Calculated properties

At the HSE06 level, intermetallic MgCu8 [#139] shows a cell volume per atom of 12.6 Å³ per atom.
According to PBEsol, Pb2NiWO6 [C2/m] has a cell volume per atom of 12.3 Å³ per atom.
At the PBEsol level, pyrochlore lanthanum stannate (-2% uniaxial strain along [001]) shows a cell volume per atom of 13.8 Å³ per atom.
At the GFN1-xTB (tight binding) level, In3Al2P3As2 [R3m] (at 1 GPa) shows a cell volume per atom of 24.1 Å³ per atom.
At the HSE06 level, intermetallic CoAu3In4 [#164] shows a cell volume per atom of 21.0 Å³ per atom.
According to rVV10, C4H6Cl10Si4 [#2] has a cell volume per atom of 18.3 Å³ per atom. In experiments on it, the volume is 18.94 Å³/atom (293 K, diffraction).
At the PBEsol level, cadmium manganese telluride (Cd3MnTe4) [#160] (spins ferromagnetic) shows a cell volume per atom of 33.2 Å³ per atom.
According to rigid-ion Morse (force field), TiZrO4 [C2/m] (-1.5% uniaxial strain along [001]) has a cell volume per atom of 13.5 Å³ per atom.
According to WC, Ba4I2PbSe [#10] (-1.5% biaxial strain in the (001) plane) has a cell volume per atom of 40.7 Å³ per atom.
According to PBEsol, hafnium cobalt silicide (HfCoSi) [#62] has a cell volume per atom of 14.0 Å³ per atom.
At the r2SCAN level, Y4SiO8 [C2/m] shows a cell volume per atom of 13.7 Å³ per atom.
At the rVV10 level, C8H4Cr2O8P2 [Cmce] shows a cell volume per atom of 14.0 Å³ per atom. As measured, it has a volume of 14.39 Å³/atom (123 K, diffraction).
According to r2SCAN, indium copper gallium fluoride (InCuGaF6) [#149] has a cell volume per atom of 13.8 Å³ per atom.
According to PET-OMat-S (machine-learned potential), intermetallic Ru2MoNiAl4 [#99] has a cell volume per atom of 13.6 Å³ per atom.
At the vdW-DF2 level, barium calcium tin oxide (Ba3CaSn2O9) [#164] (-3% biaxial strain in the (10-10) plane) shows a cell volume per atom of 15.9 Å³ per atom.
According to r2SCAN, BaLiSScSe2 [#63] has a cell volume per atom of 23.5 Å³ per atom.
At the SevenNet-0 (machine-learned potential) level, intermetallic Ni2AgCu6Sn3 [#44] (at 10 GPa) shows a cell volume per atom of 13.6 Å³ per atom.
According to PBEsol, FeCoSi [P63/mmc] has a cell volume per atom of 10.6 Å³ per atom.
According to PET-MAD-S 1.6 (machine-learned potential), Ti6NbAl5 [P2/m] (at 16 GPa) has a cell volume per atom of 14.6 Å³ per atom.
At the r2SCAN level, intermetallic VZnGa [#194] (at 3 GPa) (remark: doubtful) shows a cell volume per atom of 13.9 Å³ per atom.
According to HSEsol, intermetallic La3Mg4Tb [#123] has a cell volume per atom of 29.9 Å³ per atom.
At the rMS-RPBEl level, NaBaTiBiO6 [F-43m] shows a cell volume per atom of 13.7 Å³ per atom.
According to EAM (force field), intermetallic MoNi3 [#59] (+2.4% biaxial strain in the (001) plane) has a cell volume per atom of 12.1 Å³ per atom. In experiments on unstrained MoNi3 (Pmmn), the volume is 11.90 Å³/atom (diffraction).
At the LDA level, intermetallic TaMnPd2 [#139] (remark: not the ground state) shows a cell volume per atom of 14.0 Å³ per atom.